DFT results

[MS0] NbTaAl2O8 in Cm, No. 8, neutral aluminum vacancy (V_Al) (site 1 of 2), 36-atom cell, chemical potentials of the pure elements (remark: doubtful: it includes the strain energy of another functional's geometry): defect formation energy = 12.67 eV
[r²SCAN] L12 Pt3Ti, germanium dopant on a platinum site (Ge_Pt), site fraction 1/24: substitutional energy = 2.14 eV
[HSE06] NbTlBa2O6 in R-3, No. 148, neutral barium vacancy (V_Ba), calculated in a cell of 40 atoms: calculated maximum gap around the Fermi energy = 3.173 eV, calculated energy gap between occupied and unoccupied states = 0.000 eV, total spin moment per cell = 2 Bohr magnetons, max. atomic spin moment m_s = 0.123 Bohr magnetons
[PBEsol] PtRu5CoNb5 in Imm2, No. 44: electronic DOS in a window of about ±0.4 eV centered on the Fermi energy = 0.921 states/eV per atom
[r²SCAN] Z-phase TaCrN in P4/nmm, (100) surface, 7.5 Å film: electron work function = 4.21 eV
[TPSS] NbPbO3 in Pm-3m, No. 221: electronic DOS in a window of about ±0.4 eV centered on the Fermi energy = 0.397 states/eV per atom
[r²SCAN] GaCo3 (100) surface in I4/mmm, No. 139, thickness t = 3.6 Å: surface formation energy = 1.97 J/m^2
[rev-vdW-DF2] NbAlO4 in P21212, No. 18, neutral oxygen vacancy (V_O) (next to 1 Al and 2 Nb), 24-atom cell, chemical potentials of the pure elements (remark: doubtful: it includes the strain energy of another functional's geometry): defect formation energy = 6.52 eV
[PET-MAD-S 1.6 (machine-learned potential)] Ba2SrS3 in Immm: volume per atom = 31.3 Å^3/atom
[HISS] Al2InB2As5 (11-20) surface in R3m, No. 160, thickness t = 5.7 Å: calculated smallest direct gap = 1.117 eV
[r²SCAN] VS in Pnma, No. 62: lattice constant a = 5.838 Å, lattice parameter b = 3.214 Å, unit cell dimension c = 5.760 Å, density ρ = 5.101 g/cm3, nearest-neighbor distance averaged over all atoms = 2.320 Å, minimum distance between any two atoms = 2.320 Å; vs lab value: a = 5.854, b = 3.31, c = 5.825 Å (diffraction, on the paper's own axes); VS (phase not stated): density 4.89 g/cm³ (specific gravity)
[LDA] InMo4GeC2 in P-6m2, No. 187, chlorine dopant on a carbon site (Cl_C), site fraction 1/8: electronic DOS in a window of about ±0.4 eV centered on the Fermi energy = 0.567 states/eV per atom
[rVV10] TaAt4 in C2/m, No. 12: modulus of rigidity (Hill average) = 9.58 GPa, Young's modulus E in the Hill approximation = 24.92 GPa, Poisson's ratio ν_H in the Hill approximation = 0.300
[r2SCAN+SOC] Hf2CBi (11-20) surface in P63/mmc, No. 194, thickness t = 3.4 Å (remark: doubtful: it includes the strain energy of another functional's geometry): surface formation energy = 1.25 J/m^2
[r²SCAN] Ba4La4Sb3As in Amm2: volume per atom = 37.4 Å^3/atom
[LDA] AgBC4N4 in P-43m, No. 215: calculated maximum gap around the Fermi energy = 4.260 eV, calculated energy gap between occupied and unoccupied states = 4.260 eV